PBE+rVV10L predicts that 2H-Ag has a volume of 17 Å³/atom. When it is measured, the volume is 17.81 Å³/atom (diffraction). DFT-LDA predicts that LaY3As4 in Pm-3m has a volume of 24 Å³/atom. PET-OMAD-S (machine-learned potential) gives rock-salt BaTe a volume of 42 Å³/atom. When it is measured, the volume is 42.62 Å³/atom (diffraction). DFT (r2SCAN) gives ZrVC$_{2}$ in P4/mmm a volume of 11 Å³/atom. PET-OMAD-S (machine-learned potential) gives SiO$_{2}$ in Cc (external pressure of 3 GPa) a volume of 14 Å³/atom. Experiment gives SiO2 (Cc) at ambient pressure a volume of 14.74 Å³/atom (diffraction). WC predicts that antifluorite Mg$_{2}$Pb has a volume of 27 Å³/atom. Experimentally, Mg2Pb (Fm-3m) has a volume of 26.62 Å³/atom (diffraction). SCAN predicts that AlPSe$_{4}$ in I$\bar{4}$ has a volume of 27 Å³/atom. DFT (r2SCAN) gives CsN2 in I4/mmm a volume of 26 Å³/atom.